Simulation summary

A-type lanthanum oxide (001) surface, 6.0 Å thick film by HSE06 → E_vac − E_CBM 1.34 eV; vs experiment: La2O3 (P-3m1): electron affinity = 1.9 eV
zinc-blende ZnS [F-43m], (110) surface, 9.5 Å film by r2SCAN → E_vac − E_CBM 3.28 eV; vs experiment: electron affinity = 3.8 eV ((110) face, photoemission ionisation energy minus band gap)
YScInN3 [P3m1], (11-20) surface, 8.4 Å film by PBE → E_vac − E_CBM 2.82 eV
GeSb2Se2Te2, neutral Se vacancy defect (Vac_Se) (6-fold site) in a sheet, simulation box of 28 atoms by RPBE (remark: doubtful) → E_vac − E_CBM 5.33 eV
Ga3PAs2 (010) surface [Imm2, No. 44], 12.0 Å thick film by PBE → E_vac − E_CBM 3.94 eV
rock-salt LiCl [Fm-3m], (110) surface, 14.3 Å film by PBEsol → E_vac − E_CBM 1.49 eV
Ga2O3 (gallium oxide), (100)-oriented slab, thickness ≈ 12 Å by AM05 → E_vac − E_CBM 5.06 eV
ordered W0.5Mo0.5S2, two-dimensional structure by r2SCAN → E_vac − E_CBM 4.26 eV